DFT results

* Sr3Ti2SnO9 (space group P4/mmm), N substituting for O (site 1 of 4), 1 in 18: PBE lattice parameter a 4.010 Å, c-axis lattice parameter 12.01 Å, mean dopant–neighbour distance over the 2 closest atoms 2.026 Å, atomic volume change ΔΩ/Ω0 0.711 %
* sulvanite-type Cu3TaSe4 (space group P-43m): PBEsol theoretical energy band gap 1.55 eV [measured: band gap = 2.35 eV (sulvanite)]
* ilmenite-type LiAsO₃, (112̄0) slab, film 7.2 angstroms in thickness: revPBE+D3(BJ) EA 4.80 eV
* K₂TiF₆ (space group #164): r2SCAN average volume per atom 14.4 Å³ per atom [measured: volume = 14.63 Å³/atom (diffraction)]
* InAlO₃ (space group #161), (112̄0) slab, film 7.7 angstroms in thickness: PBE+D3 ionization potential (IP) 6.56 eV
* ordered Ta₀.₅Nb₀.₅N (space group #44), (100) slab, film 8.8 angstroms in thickness: rev-vdW-DF2 work function Φ 4.50 eV
* ordered SnS₀.₅Se₁.₅ (space group #11): r²SCAN+D3(BJ) theoretical energy band gap 1.03 eV
* Hf₅CP₃N (space group #8): PET-OMat-S (machine-learned potential) average volume per atom 15.9 Å³ per atom
* ordered Hf₀.₇₅Zr₀.₂₅O₂ (space group #25), substitutional Ti impurity at the Hf site (site 2 of 2), 1 in every 6 substituted: MACE-MPA-0 (machine-learned potential) substitution energy 1.70 eV
* NiCuAl (space group #156), neutral Cu vacancy, 27-atom supercell, referenced to the pure elements: PBE energy of formation 1.18 eV
* ilmenite NiTiO3 (space group R-3): r2SCAN E_form -2.48 eV per atom [measured: formation enthalpy = -1202.4 kJ/mol (298 K)]
* Mg₃P₂ (space group #164), (112̄0) slab, film 12.4 angstroms in thickness: PBEsol surface energy 0.95 J/m^2
* HfTaC2 (space group R-3m), (11-20) surface, 9.7 Å film: r²SCAN+SOC work function Φ 3.68 eV
* anatase HfO2 (space group I41/amd), (001) surface, 13.1 Å film: HSE06@PBE theoretical energy band gap 5.42 eV [measured: bulk HfO2 (phase not stated): band gap = 5.9 eV]
* alpha-Bi₂O₃, (010) slab, film 12.1 angstroms in thickness: HSE06@PBE theoretical energy band gap 3.19 eV [measured: bulk Bi2O3 (α, monoclinic, P21/c): band gap = 2.8 eV]
* PtNiGe₂ (space group #11), (010) slab, film 5.5 angstroms in thickness: PBE mean NN distance 2.385 Å, slab thickness d between the centres of the outermost atoms 3.617 Å, shortest interatomic distance d_min 2.328 Å